First-principles data

Within HSE06 hybrid DFT, kesterite CZTSe in #82 is found to have a calculated largest eigenvalue gap in the neighborhood of the Fermi level of 0.792 eV and a calculated energy gap between occupied and unoccupied states of 0.792 eV. In the lab, it shows a band gap of 0.93 eV (tetragonal (kesterite or stannite), 300 K, spectroscopic ellipsometry).
Within DFT (PBEsol), Sn_Sb in K₂CuSb in #63 (substituted fraction x = 1/8) (remark: doubtful: the moment doesn't fit the electron count, so bands are partly filled on this k-mesh) is found to have a calculated largest eigenvalue gap in the neighborhood of the Fermi level of 0.498 eV and a calculated energy gap between occupied and unoccupied states of 0.000 eV.